[mBJ] ZrZnK2S4 (P2/m, monoclinic) (remark: doubtful): electron band mass = 0.78 m0
[PET-OMat-S (machine-learned potential)] Al2InSbAs2 (Cm, monoclinic): B0 = 54 GPa
[LDA] CuNiTi (I4mm, tetragonal): in-plane ρλ product = 12.13 10⁻¹⁶ Ω m², (ρλ)_c = 16.10 10⁻¹⁶ Ω m²
[r2SCAN] InSnAs (F-43m): calculated energy band gap = 0.00 eV
[rVV10] VHfS2Te2 (P-3m1, trigonal), on the lattice of HfSnS2Te2 (remark: without LO-TO splitting): highest phonon wavenumber at q = 0 (without LO–TO splitting) = 210 cm-1
[PBEsol] Ta2SiP3 (P-4m2, tetragonal): formation enthalpy = -0.69 eV atom⁻¹
[PBEsol] In7NSb6 (R3m, rhombohedral): wavenumber of the lowest-lying optical phonon at the Brillouin zone centre (negative if imaginary) = -34.01 cm-1
[r2SCAN+D3(BJ)] WTaS3Se (P3m1, trigonal): volume = 19.3 Å³/atom
[r2SCAN] Ti3ZrS8 (R-3m, rhombohedral): formation enthalpy = -1.58 eV atom⁻¹
[r2SCAN] FeO2 (P42/mnm) (remark: not the ground state; doubtful): volume = 8.5 Å³/atom [observed: FeO2 (P1): volume = 14.21 Å³/atom (diffraction)]
[PBEsol+DMFT] AgNi4 (Immm, orthorhombic): maximum long-time d-shell magnetic moment in the paramagnetic phase = 0.387 μB, maximum equal-time d-shell moment = 1.037 μB, m*/m_band = 2.545
[PBEsol] Pb3Sn2S4Se (R3m), +1.6% biaxial strain in the (0001) plane, other dimensions held: calculated energy band gap = 0.00 eV